Within DFT-PBE, scandium yttrium gallium nitride (Sc2YGa3N6) (Cm, no. 8) is found to have a volume of 12 Å³/atom.
Within PET-MAD-S 1.6+D3(BJ) (machine-learned potential), beta-GaSe ((0001)-plane biaxial strain: +0.8%) is found to have a volume of 25 Å³/atom. When unstrained GaSe (P63/mmc) is measured, the volume is 24.13 Å³/atom (diffraction).
ordered Sn0.5Ge0.5OS (Cmmm, no. 65) (under 8 GPa pressure) was studied in revPBE+D3(BJ), where its volume equals 15 Å³/atom.
Within SevenNet-l3i5 (machine-learned potential), barium iron hafnium oxide (BaFe2HfO6) (R3, no. 146) ((10-10)-plane biaxial strain: +2%) is found to have a volume of 13 Å³/atom.
GeSe2 (Ibam, no. 72) was studied in vdW-DF-cx, where its volume equals 29 Å³/atom.
Si4GeC3 (P-43m) was studied in DFT-PBEsol, where its volume equals 13 Å³/atom.
Within DFT-PBEsol, CrOsO6 (P4/mbm) is found to have a volume of 12 Å³/atom.
lead cadmium fluoride (PbCd2F6) (I4/mmm, no. 139) ((001)-plane biaxial strain: -1.5%) was studied in DFT-PBE, where its volume equals 15 Å³/atom.